Simulation summary

Q: What does r2SCAN+rVV10 give for RhTeCl (P6_3/mmc)?
A: The atomic volume is 24.6 A^3/atom.

Task: estimate the PBE result for Rb3TlO3 (C2/m).
Answer: atomic volume 24.0 A^3/atom

Q: What does r2SCAN give for EuTaO3 (Pm-3m)?
A: The atomic volume is 13.1 A^3/atom.

Q: What does r2SCAN give for CaBeIrO5 (C2/c)?
A: The atomic volume is 11.0 A^3/atom.

Task: estimate the r2SCAN+rVV10 result for GaSiS (R-3m).
Answer: atomic volume 21.3 A^3/atom

Task: estimate the r2SCAN result for BaRu2S2 (I4/mmm).
Answer: atomic volume 19.3 A^3/atom

Task: estimate the r2SCAN result for Eu2Ir2AsP (Pmc21).
Answer: atomic volume 20.9 A^3/atom

Task: estimate the r2SCAN0 result for CsBeAsO4 (Pna2_1).
Answer: atomic volume 15.1 A^3/atom
When CsBeAsO4 (Pna21) is measured, the volume is 15.20 Å³/atom (293 K, diffraction).

Task: estimate the PBE0 result for KSc(SO4)2 (R-3m).
Answer: atomic volume 16.4 A^3/atom

Task: estimate the r2SCAN result for Fe2GaAl3 (P4mm).
Answer: atomic volume 12.8 A^3/atom

Task: estimate the r2SCAN result for La2BiO3Br3 (Cmme).
Answer: atomic volume 22.4 A^3/atom

Task: estimate the r2SCAN+U result for Bi2CoFeO6 (P4mm).
Answer: atomic volume 13.2 A^3/atom

Task: estimate the r2SCAN result for SrLu2O(BO3)2 (Amm2).
Answer: atomic volume 12.9 A^3/atom

Task: estimate the r2SCAN+U result for MnNbF6 (Fm-3m).
Answer: atomic volume 17.1 A^3/atom
When MnNbF6 (R-3) is measured, the volume is 15.07 Å³/atom (4 K, diffraction).

Q: What does PBE give for Ba2YInS5 (Cmc2_1)?
A: The atomic volume is 27.4 A^3/atom.

Task: estimate the r2SCAN result for zinc metaphosphate (P1).
Answer: atomic volume 15.7 A^3/atom
In the lab, ZnP2O6 (C2/c) shows a volume of 11.31 Å³/atom (diffraction).

Task: estimate the r2SCAN result for La4NiSnSb3 (Immm).
Answer: atomic volume 31.9 A^3/atom

Q: What does PBE give for La2RhGe2 (C2/m)?
A: The atomic volume is 24.5 A^3/atom.

Task: estimate the r2SCAN+rVV10 result for La2NBr3 (Ibam).
Answer: atomic volume 27.1 A^3/atom

Task: estimate the r2SCAN+rVV10 result for NiMnO2F2 (Cmmm).
Answer: atomic volume 9.9 A^3/atom

Task: estimate the PBE result for Y2Al3Si2 (C2/m).
Answer: atomic volume 19.2 A^3/atom
As measured, Y2Al3Si2 (C2/m) has a volume of 19.11 Å³/atom (293 K, diffraction).

Task: estimate the r2SCAN+U+rVV10 result for TlCrCl3 (C2/c).
Answer: atomic volume 24.3 A^3/atom

Task: estimate the r2SCAN+U result for CaMn2O4 (Pbcm).
Answer: atomic volume 10.9 A^3/atom
In the lab, it shows a volume of 10.91 Å³/atom (300 K, diffraction).

Task: estimate the r2SCAN result for U3Co2Si7 (Cmmm).
Answer: atomic volume 16.4 A^3/atom